DFT (PBE) run on Mg3Cd3Zn2S8 (C2/m, no. 12), under 3 GPa pressure finished: mean atomic volume = 18.0 A^3/atom
MACE-MPA-0+D3(BJ) (machine-learned potential) run on Hf2SiN4 (I-42d), -1.2% biaxial strain in the (001) plane finished: strain energy per atom = 3.821 meV per atom, average of the two in-plane principal stresses (tension taken as positive) = -4.194 GPa
DFT (PBEsol) run on Ba2TiZrO6 (P4/mmm) finished: conduction-band effective mass = 0.59 mₑ
r2SCAN meta-GGA run on LaYCu2Sb4 (P4mm), +2.4% uniaxial strain along [100] finished: mean atomic volume = 24.2 A^3/atom
r2SCAN meta-GGA run on Pd4Ge2Si3 (Amm2, no. 38) finished: formation energy per atom = -0.13 eV/atom
rSCAN run on NbTi3Si2Ge2 (Pmmm, no. 47) (remark: doubtful: it includes the strain energy of another functional's geometry) finished: formation energy per atom = -0.45 eV/atom
DFT (PBE) run on TiMoN2 (P63/mmc, no. 194), -2% isotropic strain within the (0001) plane finished: lowest optical phonon frequency at Γ (imaginary shown as negative) = 132.7 cm-1
DFT (PBEsol) run on A15 V3Si (remark: doubtful: the average over energy may be far from the value at the Fermi level itself, and can even change the other way) finished: electronic density of states near the Fermi level (within about 0.2 eV) = 1.519 states/eV per atom
PBE+D3(BJ) run on Bi4SSeTe4 (C2/m, no. 12), under 6 GPa pressure finished: maximum first-shell bond length around sulfur = 2.927 Å, change in cell volume = -10.33 %
TASK run on AlGaAs2 (P-4m2), on the lattice of AlGaP2 finished: direction-averaged hole mass mh (harmonic mean) = 0.250 mₑ
r2SCAN meta-GGA run on NaLaZr2O6 (Pmm2, no. 25) (remark: doubtful) finished: direction-averaged hole mass mh (harmonic mean) = 1.820 mₑ
DFT (PBEsol) run on CoRu2O4 (Fd-3m, no. 227) (remark: doubtful) finished: electronic density of states near the Fermi level (within about 0.4 eV) = 1.317 states/eV per atom
DFT (PBEsol) run on GaAl6N7 (R3m, no. 160), +1.5% isotropic strain within the (0001) plane finished: mean atomic volume = 10.9 A^3/atom
DFT (PBE) run on Nb4Pd3P8 (P-4m2), at 9 GPa finished: mean atomic volume = 14.6 A^3/atom
DFT (PBE) run on Hf3ZrN4 (Imm2, no. 44), -1% [010] uniaxial strain finished: electronic density of states near the Fermi level (within about 0.2 eV) = 0.241 states/eV per atom, strain energy per atom = 1.854 meV per atom, uniaxial stress (tension positive) = -5.043 GPa
rVV10 run on MgSnS2 (P4/nmm, no. 129) finished: conduction-band effective mass = 0.54 mₑ
MACE-MPA-0 (machine-learned potential) run on Ta3CN2 (Amm2) finished: formation energy per atom = -0.75 eV/atom
r2SCAN+rVV10 run on WVS2Se2 (P3m1), +2% biaxial strain in the (0001) plane finished: magnetization M = 0.16 μ_B/atom
DFT (PBEsol) run on LiBiO3 (R3c, no. 161), fixed LiNbO3 cell (remark: without LO-TO splitting) finished: top zone-centre optical mode = 668 cm-1
SevenNet-0 (machine-learned potential) run on BaSrIn2O5 (Cc, no. 9), +1% [100] uniaxial strain finished: strain energy per atom = 0.459 meV per atom, uniaxial stress (tension positive) = 0.868 GPa
DFT (PBE) run on Nd2TiAlO6 (P4/mmm, no. 123) (remark: not the ground state) finished: electronic density of states near the Fermi level (within about 0.2 eV) = 1.067 states/eV per atom, spin polarization around the Fermi energy = 96.15 %, largest on-site spin moment = 3.158 μB
DFT (PBEsol) run on BAlN2 (P3m1, no. 156) finished: theoretical density = 3.324 g/cm3, mean distance to the closest neighbouring atom = 1.641 Å, a-axis length = 2.851 Å, c = 4.669 Å, minimum Al–neighbor distance d_min = 1.802 Å
DFT (PBEsol) run on Ca2GaTaO6 (I4/m) (remark: without LO-TO splitting) finished: top zone-centre optical mode = 848 cm-1
GFN1-xTB (tight binding) run on 3C-SiC (F-43m), -2.4% uniaxial strain along [001] finished: mean atomic volume = 11.2 A^3/atom; vs experimental value: unstrained SiC (F-43m): volume = 10.35 Å³/atom (diffraction)
DFT (PBEsol) run on hexagonal WC (P-6m2) finished: elastic constant C33 = 989.0 GPa, elastic constant C44 = 321.9 GPa, Poisson's ratio (Voigt–Reuss–Hill average) = 0.207, speed of sound (longitudinal, polycrystalline) = 7.143 km s⁻¹, polycrystalline transverse sound velocity = 4.340 km s⁻¹, elastic Debye temperature θD = 656.4 K; vs experimental value: C33 = 972 GPa (single crystal), C44 = 328 GPa (single crystal, ultrasonic pulse-echo), Poisson's ratio = 0.22 (298 K), longitudinal speed of sound = 6.89 km/s (ultrasonic), transverse speed of sound = 3980 m/s, or 3.98 km/s, Debye temperature = 621 K (calorimetric, per gram-atom of alloy, low-temperature heat capacity)
DFT (PBE) run on SmSbTe (P4/nmm, no. 129), +3% (110) biaxial strain, out-of-plane dimension fixed finished: calculated energy band gap = 0.00 eV
PW91 run on V2SiGe (Pmmm, no. 47) finished: calculated energy band gap = 0.00 eV
GW (G0W0 from PBE) run on rock salt BaSe finished: calculated energy band gap = 3.07 eV; vs experimental value: band gap = 3.7 eV
r2SCAN meta-GGA run on hexagonal close-packed Ti, +1.5% [1-100] uniaxial strain finished: lowest optical phonon frequency at Γ (imaginary shown as negative) = 148.6 cm-1
DFT (PBE) run on GaP (Pa-3, no. 205) finished: bulk modulus = 72 GPa; vs experimental value: GaP (F-43m): bulk modulus = 88.7 GPa
PET-OMat-S (machine-learned potential) run on Be2CuZnAl2 (Pm, no. 6) finished: mean atomic volume = 13.6 A^3/atom
RPBE run on alpha′-Ag3In, +1% isotropic strain within the (110) plane finished: electronic density of states near the Fermi level (within about 0.2 eV) = 0.288 states/eV per atom, average band velocity magnitude at EF = 12.39 10⁵ m/s